Calculated properties

boron nitride [#42] / GW (G0W0 from PBE) / calculated smallest valence-to-conduction band gap at the same k-point: 6.221 eV [measured: BN (hexagonal (h-BN), P63/mmc): smallest direct gap = 6.4 eV (film, 300 K, photocurrent spectroscopy)]
romarchite (tin monoxide) / rSCAN (remark: doubtful: the gap is so narrow that the bands may be crossed or inverted) / calculated smallest valence-to-conduction band gap at the same k-point: 2.148 eV [measured: smallest direct gap = 2.27 eV]
AlBN2 [#26], ε_[100] = +3%, uniaxial / HSE06@PBE / calculated smallest valence-to-conduction band gap at the same k-point: 5.795 eV
Zn3SSe2 [I-4m2], -1% uniaxial strain along [001] / PBE0@PBE / calculated smallest valence-to-conduction band gap at the same k-point: 3.350 eV